DFT results

[GGA-PBEsol] NaCl-type gallium phosphide: atomic volume = 16.5 Å³/atom; vs experiment: GaP (F-43m): volume 20.24 Å³/atom (diffraction)